Simulation summary

[DFT-PBE] orthorhombic In2GaAsSb2 (space group Imm2), (010) facet, t_film = 13.5 Å: work function = 4.49 eV
[DFT-PBE] monoclinic Zr6CN5 (space group C2/m), (100) facet, t_film = 14.7 Å: work function = 2.62 eV
[DFT (LDA)] orthorhombic ZrTiC2 (space group Pmmn), (010) facet, t_film = 4.8 Å: work function = 4.47 eV
[DFT (LDA)] orthorhombic PtSi (space group Pnma), (010) surface, 3.6 Å film: work function = 5.17 eV; vs expt.: PtSi (Pnma): work function = 4.97 eV
[DFT-PBE] AuTl2 (space group I4/mcm), (101) surface, 6.7 Å film: work function = 3.59 eV
[DFT-PBEsol] rock-salt ZrN (space group Fm-3m), (001) surface, 4.6 Å film: work function = 2.66 eV; vs expt.: ZrN (Fm-3m): work function = 3.9 eV
[rev-vdW-DF2] cubic Ir2P (diiridium phosphide) (space group Fm-3m), (111) facet, t_film = 6.5 Å: work function = 5.20 eV
[DFT-PBEsol] WC-type niobium(III) nitride, (11-20) facet, t_film = 7.3 Å: work function = 4.13 eV; vs expt.: NbN (phase not stated): work function = 3.92 eV
[DFT-PBE] tetragonal BaFe2As2 (space group I4/mmm), (101) surface, 3.7 Å film (remark: doubtful): work function = 4.24 eV; vs expt.: BaFe2As2 (122-type iron arsenide, I4/mmm): work function = 1.8 eV ((001) face, photoemission spectroscopy)
[DFT-PBE] CoFe (space group R-3m), (10-10) surface, 3.6 Å film: work function = 4.18 eV
[DFT-PBE] monoclinic LiMg2Sn (space group Cm), (010) facet, t_film = 5.0 Å: work function = 3.48 eV
[DFT-PBEsol] γ-molybdenum monocarbide, (11-20) facet, t_film = 4.3 Å: work function = 4.30 eV; vs expt.: MoC (phase not stated): work function = 3.8 eV
[DFT-r2SCAN] monoclinic WTi5C6 (space group C2/m), (100) facet, t_film = 19.2 Å: work function = 4.03 eV
[rVV10] omega-Zr (space group P6/mmm), (0001) surface, 8.3 Å film: work function = 3.80 eV; vs expt.: Zr (P63/mmc): work function = 4.2 eV
[DFT (LDA)] tetragonal HfTaC2 (space group P4/mmm), (110) facet, t_film = 9.0 Å: work function = 3.80 eV
[PBE+D3(BJ)] orthorhombic Cu2SeTe (space group Pmm2), two-dimensional (2D) nanosheet, 1 layer thick (remark: doubtful): work function = 5.07 eV
[DFT-PBEsol] tetragonal TiCd (space group P4/nmm), (100) facet, t_film = 8.6 Å: work function = 3.91 eV
[DFT-PBE] monoclinic Mo6C5 (space group C2/m), (110) facet, t_film = 4.4 Å: work function = 3.95 eV
[DFT (LDA)] marcasite iron ditelluride, (010) facet, t_film = 15.6 Å (remark: doubtful): work function = 5.00 eV
[WC] IrNiGaBi (space group Pmn21), (010) surface, 10.5 Å film: work function = 4.36 eV
[DFT-PBE] NbMoS4, sheet, under -1% of biaxial strain in its plane: work function = 5.98 eV
[DFT-PBEsol] tetragonal CoCuAl2 (space group P4/mmm), (110) facet, t_film = 4.0 Å: work function = 4.75 eV
[WC] tetragonal TiNbC2 (space group P4/mmm), (110) facet, t_film = 11.0 Å: work function = 3.83 eV
[DFT-PBEsol] GePtS2Se2, I substituting for Se in a sheet, 1 in 12 (remark: doubtful): work function = 4.89 eV